DFT results

- AgAl3 [Pm-3m]: PET-OMAD-S (machine-learned potential) G_Hill 33.16 GPa, Young's modulus E in the Hill approximation 88.70 GPa, elastic tensor component C11 127.9 GPa, elastic tensor component C12 72.45 GPa, elastic tensor component C44 37.38 GPa, VRH Poisson's ratio 0.337
- GaAlN2 [R-3m]: PET-OMAD-S (machine-learned potential) G_Hill 159.8 GPa, Young's modulus E in the Hill approximation 395.9 GPa, elastic tensor component C11 524.3 GPa, elastic tensor component C12 134.2 GPa, elastic tensor component C13 96.17 GPa, elastic tensor component C33 572.3 GPa
- AlBNP [P3m1], -1.5% uniaxial strain along [1-100]: GGA-PBEsol G_Hill 115.7 GPa, Young's modulus E in the Hill approximation 285.3 GPa, energy relative to the unstrained structure 2.806 meV per atom, axial stress under uniaxial loading (tensile positive) -5.192 GPa, VRH Poisson's ratio 0.233
- AlCuRh₂ [P4/mmm]: PET-OMAD-S (machine-learned potential) G_Hill 81.89 GPa, Young's modulus E in the Hill approximation 216.1 GPa, elastic tensor component C11 338.9 GPa, elastic tensor component C12 89.52 GPa, elastic tensor component C13 169.8 GPa, elastic tensor component C33 259.1 GPa
- ScInN2 [P4/mmm], +3.6% shear strain between [001] and [110]: GGA-PBEsol G_Hill 120.8 GPa, Young's modulus E in the Hill approximation 300.3 GPa, energy relative to the unstrained structure 6.257 meV per atom, τ_shear 4.691 GPa, VRH Poisson's ratio 0.243
- zinc-blende CdTe [F-43m]: GGA-PBEsol G_Hill 14.07 GPa, Young's modulus E in the Hill approximation 37.96 GPa, elastic tensor component C11 53.23 GPa, elastic tensor component C12 36.19 GPa, elastic tensor component C44 19.70 GPa [lab value: shear modulus = 14.2 GPa, Young's modulus = 38.4 GPa, C11 = 53.3 GPa (single crystal, 293 K, ultrasonic), C12 = 36.5 GPa (cubic, single crystal, 300 K, ultrasonic or resonance frequency), C44 = 19.6 GPa (zincblende, 77 K)]
- TiTaRu2 [P4/mmm]: SevenNet-l3i5 (machine-learned potential) G_Hill 47.60 GPa, Young's modulus E in the Hill approximation 134.5 GPa, elastic tensor component C11 299.4 GPa, elastic tensor component C12 232.7 GPa, elastic tensor component C13 239.0 GPa, elastic tensor component C33 300.9 GPa
- KLiSe [P4/nmm]: PET-OMAD-S (machine-learned potential) G_Hill 15.37 GPa, Young's modulus E in the Hill approximation 38.18 GPa, elastic tensor component C11 48.69 GPa, elastic tensor component C12 11.35 GPa, elastic tensor component C13 16.54 GPa, elastic tensor component C33 36.36 GPa
- W2MoN3 [P-6m2]: PET-MAD-S 1.6 (machine-learned potential) G_Hill 120.9 GPa, Young's modulus E in the Hill approximation 322.1 GPa, elastic tensor component C11 505.8 GPa, elastic tensor component C12 198.3 GPa, elastic tensor component C13 223.5 GPa, elastic tensor component C33 592.7 GPa
- monoclinic LaNbO₄, at 8 GPa: PET-OMAD-S (machine-learned potential) G_Hill 39.80 GPa, Young's modulus E in the Hill approximation 110.1 GPa, VRH Poisson's ratio 0.384, longitudinal wave speed cL in a polycrystal 5.792 km s⁻¹, transverse acoustic velocity vT in polycrystalline form 2.517 km s⁻¹, Debye temperature from elastic constants 359.7 K
- ε-H₂Ti [I4/mmm], at 6 GPa: PET-OMAD-S (machine-learned potential) G_Hill 24.48 GPa, Young's modulus E in the Hill approximation 70.08 GPa, elastic tensor component C11 245.3 GPa, elastic tensor component C12 120.0 GPa, elastic tensor component C13 161.6 GPa, elastic tensor component C33 172.5 GPa
- rock-salt ClRb [Fm-3m], at 1 GPa: GGA-PBE G_Hill 8.52 GPa, Young's modulus E in the Hill approximation 22.26 GPa, elastic tensor component C11 44.06 GPa, elastic tensor component C12 6.68 GPa, elastic tensor component C44 4.72 GPa [lab value: ClRb (Fm-3m) at ambient pressure: C11 = 36.1 GPa (single crystal, 300 K), C12 = 6.45 GPa (300 K), C44 = 4.68 GPa; ClRb (cubic, Fm-3m) at ambient pressure: shear modulus = 7.5 GPa (polycrystal, 293 K), Young's modulus = 21 GPa (polycrystal, 293 K)]
- Ge₃Si₅ [P-4m2]: PET-OMAD-S (machine-learned potential) G_Hill 47.40 GPa, Young's modulus E in the Hill approximation 118.7 GPa, elastic tensor component C11 150.2 GPa, elastic tensor component C12 32.15 GPa, elastic tensor component C13 56.94 GPa, elastic tensor component C33 124.7 GPa
- antiperovskite Ca₃GeN: PET-OMat-S (machine-learned potential) G_Hill 37.06 GPa, Young's modulus E in the Hill approximation 90.31 GPa, elastic tensor component C11 101.2 GPa, elastic tensor component C12 29.56 GPa, elastic tensor component C44 37.90 GPa, VRH Poisson's ratio 0.218
- CdTe₄Zn₃ [P-43m]: GGA-PBEsol G_Hill 20.36 GPa, Young's modulus E in the Hill approximation 53.46 GPa, highest Γ-point phonon frequency of the simulation cell 175.0 cm⁻¹, E_mix (ref. CdTe and ZnTe, both F-43m) 9.977 meV per atom, VRH Poisson's ratio 0.313, longitudinal wave speed cL in a polycrystal 3.600 km s⁻¹
- rock-salt MgS [Fm-3m], +2% uniaxial strain along [001]: GGA-PBEsol G_Hill 53.08 GPa, Young's modulus E in the Hill approximation 128.7 GPa, energy relative to the unstrained structure 2.672 meV per atom, axial stress under uniaxial loading (tensile positive) 2.425 GPa, VRH Poisson's ratio 0.212
- luzonite-type Ga₃InP₄: GGA-PBEsol G_Hill 46.01 GPa, Young's modulus E in the Hill approximation 115.7 GPa, highest Γ-point phonon frequency of the simulation cell 357.1 cm⁻¹, E_mix (ref. InP and GaP, both F-43m) 21.05 meV per atom, VRH Poisson's ratio 0.257, Vickers hardness (empirical model) 6.947 GPa
- LaLu₃S₄ [Pm-3m]: PET-OMat-S (machine-learned potential) G_Hill 33.79 GPa, Young's modulus E in the Hill approximation 90.79 GPa, highest Γ-point phonon frequency of the simulation cell 345.2 cm⁻¹, E_mix (ref. LaS and LuS, both Fm-3m) 80.11 meV per atom, VRH Poisson's ratio 0.344
- CsI₂K [P4/mmm]: GGA-PBEsol G_Hill 4.92 GPa, Young's modulus E in the Hill approximation 12.82 GPa, highest Γ-point phonon frequency of the simulation cell 83.21 cm⁻¹, E_mix (ref. KI and CsI, both Fm-3m) 26.59 meV per atom, VRH Poisson's ratio 0.301, longitudinal wave speed cL in a polycrystal 2.226 km s⁻¹
- As₂Li₂MgZn [P-4m2]: GGA-PBEsol G_Hill 39.76 GPa, Young's modulus E in the Hill approximation 95.79 GPa, highest Γ-point phonon frequency of the simulation cell 406.9 cm⁻¹, E_mix (ref. LiZnAs and LiMgAs, both F-43m) 16.80 meV per atom, VRH Poisson's ratio 0.205, longitudinal wave speed cL in a polycrystal 5.271 km s⁻¹
- cubic Na₂S: GGA-PBE G_Hill 17.93 GPa, Young's modulus E in the Hill approximation 44.33 GPa, elastic tensor component C11 53.41 GPa, elastic tensor component C12 15.27 GPa, elastic tensor component C44 17.21 GPa [lab value: C11 = 81.4 GPa (antifluorite), C12 = 33.4 GPa (antifluorite), C44 = 21.3 GPa (antifluorite)]
- Ag₂AuIn [P-3m1]: PET-OMAD-S (machine-learned potential) G_Hill 30.36 GPa, Young's modulus E in the Hill approximation 82.98 GPa, elastic tensor component C11 137.5 GPa, elastic tensor component C12 82.67 GPa, elastic tensor component C13 82.14 GPa, elastic tensor component C33 166.0 GPa
- rock-salt SeSn [Fm-3m]: GGA-PBEsol G_Hill 30.77 GPa, Young's modulus E in the Hill approximation 78.08 GPa, elastic tensor component C11 147.3 GPa, elastic tensor component C12 10.71 GPa, elastic tensor component C44 16.85 GPa, VRH Poisson's ratio 0.269 [lab value: SeSn (Pnma): Poisson's ratio = 0.37 (ultrasonic pulse echo); SeSn (α, Pnma): shear modulus = 16 GPa, Young's modulus = 39 GPa]
- Ta₇W [Im-3m]: PET-OMAD-S (machine-learned potential) G_Hill 24.75 GPa, Young's modulus E in the Hill approximation 71.11 GPa, elastic tensor component C11 211.5 GPa, elastic tensor component C12 174.8 GPa, elastic tensor component C44 30.27 GPa, highest Γ-point phonon frequency of the simulation cell 177.6 cm⁻¹
- BaCd₃F₈ [Pm-3m]: PET-OMAD-S (machine-learned potential) G_Hill 19.84 GPa, Young's modulus E in the Hill approximation 55.54 GPa, highest Γ-point phonon frequency of the simulation cell 389.0 cm⁻¹, VRH Poisson's ratio 0.400, longitudinal wave speed cL in a polycrystal 4.461 km s⁻¹, transverse acoustic velocity vT in polycrystalline form 1.822 km s⁻¹
- GeLi₂Zn [F-43m]: PET-OMAD-S (machine-learned potential) G_Hill 32.53 GPa, Young's modulus E in the Hill approximation 80.55 GPa, elastic tensor component C11 71.67 GPa, elastic tensor component C12 41.00 GPa, elastic tensor component C44 53.53 GPa, VRH Poisson's ratio 0.238
- AgAl [P-3m1]: PET-OMAD-S (machine-learned potential) G_Hill 19.55 GPa, Young's modulus E in the Hill approximation 55.02 GPa, elastic tensor component C11 133.3 GPa, elastic tensor component C12 79.41 GPa, elastic tensor component C13 77.51 GPa, elastic tensor component C33 157.9 GPa
- ClIn [Cmcm]: PET-OMAD-S (machine-learned potential) G_Hill 7.90 GPa, Young's modulus E in the Hill approximation 21.12 GPa, VRH Poisson's ratio 0.337, longitudinal wave speed cL in a polycrystal 2.670 km s⁻¹, transverse acoustic velocity vT in polycrystalline form 1.324 km s⁻¹, Debye temperature from elastic constants 146.2 K
- sulvanite Cu3NbS4 [P-43m]: PET-OMAD-S (machine-learned potential) G_Hill 25.60 GPa, Young's modulus E in the Hill approximation 64.13 GPa, elastic tensor component C11 97.11 GPa, elastic tensor component C12 16.26 GPa, elastic tensor component C44 18.69 GPa, VRH Poisson's ratio 0.253
- In₂Ni₃Pd [P-6m2]: MACE-MPA-0 (machine-learned potential) G_Hill 41.59 GPa, Young's modulus E in the Hill approximation 109.5 GPa, elastic tensor component C11 172.7 GPa, elastic tensor component C12 85.84 GPa, elastic tensor component C13 49.66 GPa, elastic tensor component C33 178.4 GPa
- AlAs: GGA-PBEsol G_Hill 39.37 GPa, Young's modulus E in the Hill approximation 99.97 GPa, elastic tensor component C11 107.7 GPa, elastic tensor component C12 54.55 GPa, elastic tensor component C44 51.25 GPa, highest Γ-point phonon frequency of the simulation cell 382.4 cm⁻¹ [lab value: shear modulus = 42.4 GPa, Young's modulus = 116 GPa, C11 = 119.3 GPa (zinc blende, 300 K), C12 = 57 GPa, C44 = 59.5 GPa (zinc blende, 300 K)]
- IrRh₃ [Pm-3m]: PET-OMAD-S (machine-learned potential) G_Hill 196.1 GPa, Young's modulus E in the Hill approximation 482.3 GPa, highest Γ-point phonon frequency of the simulation cell 222.8 cm⁻¹, ΔH_mix from the Fm-3m end members Ir and Rh -7.959 meV per atom, VRH Poisson's ratio 0.230, longitudinal wave speed cL in a polycrystal 6.051 km s⁻¹